* orthorhombic germanium monosulfide, nanosheet, N = 3 layers: LDA computed smallest valence-to-conduction band gap at the same k-point 1.233 eV [measured: bulk GeS (Pnma): smallest direct gap 1.59 eV (single crystal, 295 K, photoreflectance)]
* In2AsSb in P3m1, (11-20) surface, 8.9 Å film: HSE06 computed smallest valence-to-conduction band gap at the same k-point 1.572 eV [measured: InAs0.50Sb0.50 (alloy, zinc blende, F-43m): band gap 0.11 eV (film, 5 K, magneto-infrared transmission)]
* Mg3ZnO4 in P4/mmm, (110) surface, 6.4 Å film: PBE computed smallest valence-to-conduction band gap at the same k-point 2.839 eV
* α-bismuth oxide in P2₁/c, (010) facet, slab thickness = 8.1 Å: HSE06@PBE computed smallest valence-to-conduction band gap at the same k-point 3.720 eV [measured: bulk Bi2O3 (β, tetragonal, P-421c): band gap 2.58 eV]
* Ga₂AlPAs₂ in P3m1, (112̄0) facet, slab thickness = 4.0 Å: HSE06@PBE computed smallest valence-to-conduction band gap at the same k-point 2.603 eV
* Si3As3N in P63/m, (0001) surface, 7.7 Å film: HSE06@PBE computed smallest valence-to-conduction band gap at the same k-point 1.263 eV
* In₃Al₂As₄Sb in R3m, (112̄0) facet, slab thickness = 6.5 Å: PBE+D3 computed smallest valence-to-conduction band gap at the same k-point 0.431 eV
* beta-platinum(II) iodide, (001) facet, slab thickness = 10.2 Å: HSE06@PBE computed smallest valence-to-conduction band gap at the same k-point 1.266 eV